- PbSn2Zn2Te5 [I4mm]: r2SCAN V/N 29.7 Å³ per atom
- PbB₂ZrO₆ [#148], pressurized to 8 GPa: r2SCAN V/N 11.6 Å³ per atom
- A15 Mo₃Al [#223], uniaxially strained by -2% along [111]: PBEsol V/N 14.8 Å³ per atom
- Mo3Rh4Ir [Cmm2]: PBEsol V/N 14.2 Å³ per atom
- Cr₃B₄ (chromium boride) [#71], pressurized to 4 GPa: r2SCAN V/N 7.8 Å³ per atom [experimental value: Cr3B4 (Immm) at ambient pressure: volume = 8.20 Å³/atom (diffraction)]
- PtZn₂Cu₄ intermetallic [#160]: PBEsol V/N 12.7 Å³ per atom
- InAl₃B₂N₆ [#156], pressurized to 10 GPa: SCAN V/N 9.3 Å³ per atom
- Au₇Al₃ intermetallic [#12]: PBEsol V/N 16.6 Å³ per atom
- YCu₂BiO₂Se₂ [#35], ordered, space group P4mm: HSE06 V/N 16.8 Å³ per atom
- NiPdSn₂S₆ (nickel palladium tin sulfide) [#8]: r2SCAN+rVV10 V/N 22.7 Å³ per atom
- Cu₂ZnSnO₄ (copper zinc tin oxide) [#1]: SevenNet-0 (machine-learned potential) V/N 13.0 Å³ per atom
- KInS₂ (potassium indium sulfide) [#33], +1% (100) biaxial strain: r2SCAN V/N 28.9 Å³ per atom [experimental value: unstrained KInS2 (C2/c): volume = 27.91 Å³/atom (diffraction)]
- Bi₅SbS₄Te₅ [#156], +1% (0001) biaxial strain: HSE06+D3 V/N 30.8 Å³ per atom
- Rb₂MnBr₄ (rubidium manganese bromide) [#69], uniaxially strained by +2% along [001]: r2SCAN V/N 34.8 Å³ per atom
- BeIn2SiN4 [I-42m]: r2SCAN V/N 11.7 Å³ per atom
- Sn2Pt2S3Se5 [Pm]: r2SCAN+rVV10 V/N 22.8 Å³ per atom